Calculated properties

[DFT-PBEsol] Sr2LaTaO6 [C2/m, #12]: average volume per atom = 15.0 Å3/atom
[PET-OMat-S (machine-learned potential)] Ge2SiN4 [Fd-3m]: average volume per atom = 9.6 Å3/atom
[rev-vdW-DF2] AlBN2 [C2/m, #12]: average volume per atom = 10.9 Å3/atom
[DFT-PBEsol] Ti2Ge2Te7 [C2/m, #12]: average volume per atom = 28.8 Å3/atom
[DFT-HSE06] theta-Al2O3, under uniaxial strain of +2.4% in the [100] direction: average volume per atom = 9.5 Å3/atom; vs expt.: unstrained Al2O3 (C2/m): volume 9.37 Å³/atom (diffraction)
[PET-OMat-S (machine-learned potential)] Na6CdS4 [P63mc, #186]: average volume per atom = 23.4 Å3/atom
[DFT-PBEsol] Ta3W2Mo3 [Pmmm, #47], (001) biaxial strain, ε = +1%: average volume per atom = 16.4 Å3/atom
[DFT-PBEsol] delafossite CuAlO2 [R-3m, #166], under uniaxial strain of +1% in the [1-100] direction: average volume per atom = 10.0 Å3/atom; vs expt.: unstrained CuAlO2 (R-3m): volume 10.04 Å³/atom (diffraction)
[DFT-PBEsol] FePd3B4 [Pmm2, #25]: average volume per atom = 9.5 Å3/atom
[PET-OMat-S (machine-learned potential)] Ba2RuFeO6 [Fm-3m, #225], under uniaxial strain of +0.75% in the [111] direction: average volume per atom = 13.3 Å3/atom
[WC] ordered Ba0.5Sr0.25Ca0.25Te [P2/m, #10]: average volume per atom = 37.4 Å3/atom
[DFT-r2SCAN] L12 Fe3Ge, under uniaxial strain of +2% in the [001] direction (remark: doubtful): average volume per atom = 12.5 Å3/atom; vs expt.: unstrained Fe3Ge (P63/mmc): volume 12.21 Å³/atom (diffraction)
[DFT (LDA)] Pd3TeSSe4 [P3m1, #156]: average volume per atom = 18.9 Å3/atom
[DFT-HSE06] RhCuAl2 [P4/mmm, #123]: average volume per atom = 13.2 Å3/atom
[MACE-MPA-0 (machine-learned potential)] Ti3Pt3Ge2Si [Imm2, #44], (001) biaxial strain, ε = -1.6%: average volume per atom = 17.5 Å3/atom
[optB86b-vdW] Nb2WSi3C6 [P3m1, #156]: average volume per atom = 12.1 Å3/atom